Measurements on SrCuScS3 (Cmcm) find a band gap of 2.24 eV (powder, diffuse reflectance). HSE06 gives SrCuScS3 (space group Cmcm) a calculated lowest direct bandgap of 2.12 eV and a calculated band gap including spin-orbit coupling of 1.88 eV.

HSE06 predicts that Ga(NH3)2Cl3 (space group C2/m) has a calculated lowest direct bandgap of 5.25 eV and a calculated band gap including spin-orbit coupling of 4.85 eV.

HSE06 predicts that KLi2AcCl6 (space group R3) has a calculated lowest direct bandgap of 6.18 eV, a calculated band gap including spin-orbit coupling of 6.15 eV and a calculated min. direct gap (incl. SOC) of 6.15 eV.

HSE06 predicts that Ba3GaAs3 (space group Pnma) has a calculated lowest direct bandgap of 1.33 eV and a calculated band gap including spin-orbit coupling of 1.29 eV.

r2SCAN gives SrMg3GeN4 (space group Cm) a calculated lowest direct bandgap of 1.74 eV.

HSE06 gives BaUO2(PO4)F (space group P2_1/c) a calculated lowest direct bandgap of 4.27 eV, a calculated band gap including spin-orbit coupling of 3.99 eV and a calculated min. direct gap (incl. SOC) of 3.99 eV.

HSE06 gives cubic lithium sulfide a calculated lowest direct bandgap of 5.34 eV and a calculated band gap including spin-orbit coupling of 4.32 eV.

HSE06 gives Sr3WN4 (space group C2/c) a calculated lowest direct bandgap of 3.05 eV, a calculated band gap including spin-orbit coupling of 3.05 eV and a calculated min. direct gap (incl. SOC) of 3.05 eV.